Simulation summary

r2SCAN meta-GGA predicts that SrSc$_{4}$Ni$_{5}$ (P4/mmm) has a formation energy of -0.32 eV/atom.
r2SCAN+rVV10 predicts that Tl$_{2}$PbThS$_{4}$ (P2/m) has a mean Bader charge (Tl) of 0.61 e, a mean Bader charge (Pb) of 1.06 e, a mean Bader charge (Th) of 2.33 e and a mean Bader charge (S) of -1.15 e.
Experimentally, CsAlBP2O8(OH) (P21/c) has a volume of 12.25 Å³/atom (295 K, diffraction). r2SCAN meta-GGA gives CsAlBP2O8(OH) (P21/c) a volume of 12.4 Å³/atom.
As measured, C6H12N2O8S2 (P-1) has a volume of 9.62 Å³/atom (100 K, diffraction). r2SCAN+rVV10 gives C$_{6}$H$_{12}$N$_{2}$O$_{8}$S$_{2}$ (P$\bar{1}$) a volume of 9.4 Å³/atom.
r2SCAN+U gives Zr$_{15}$VO$_{32}$ (P1) a formation energy of -3.74 eV/atom.
r2SCAN+rVV10 gives Ca$_{4}$P$_{2}$Te (Fd$\bar{3}$m) a volume of 33.1 Å³/atom.
r2SCAN+rVV10 predicts that Li$_{2}$CuTaSe$_{4}$ (P$\bar{4}$2m) has a mean electron effective mass of 0.92 m_e.
r2SCAN meta-GGA predicts that Ta$_{2}$Cr$_{4}$Zn$_{3}$C$_{3}$ (C2/c) has a states at the Fermi level of 0.24 per eV per atom.
r2SCAN + SOC gives Cs4CdP2 (R-3m) a valence spin splitting of 0.00 meV, a valence spin splitting coefficient α of 0.00 eV Å, a conduction spin splitting of 0.00 meV and a conduction spin splitting coefficient α of 0.00 eV Å.
r2SCAN meta-GGA predicts that the Mössbauer signal from 193Ir nuclei in AgIrF$_{7}$ (Pnma) has an isomer shift against Ir metal (Ir) of -0.23 mm/s.
r2SCAN meta-GGA predicts that KNaSb2O4 (C2) has an electron density of states mass of 0.81 m_e, an effective density of conduction states at 300 K of 1.8e+19 per cm³, a distance to the next conduction band of 1.44 eV, a hole mass of 2.2 m_e, a hole density of states mass of 3.8 m_e and an effective density of valence states at 300 K of 1.8e+20 per cm³.
r2SCAN meta-GGA gives Mg$_{2}$InOsO$_{6}$ (R3) a volume of 11.0 Å³/atom.
HSE06 hybrid DFT gives FrBi(SO$_{4}$)$_{2}$ (R$\bar{3}$) a calculated band gap of 5.92 eV.
r2SCAN+rVV10 predicts that C$_{8}$HKN$_{4}$O$_{2}$ (P2$_{1}$/c) has a formation energy of -0.20 eV/atom.
In experiments on InS (Pnnm), the density is 5.18 g/cm³. r2SCAN meta-GGA predicts that indium monosulfide (InS) (Pnnm) has a shear modulus of 19.5 GPa, a Young's modulus of 47.2 GPa, a Poisson ratio of 0.21, a density of 4.91 g/cm³, a hydrostatic bulk modulus of 19.8 GPa and a universal anisotropy index of 3.7.
r2SCAN meta-GGA gives VCr2Rh5 (I4/mmm) a bulk modulus of 216 GPa.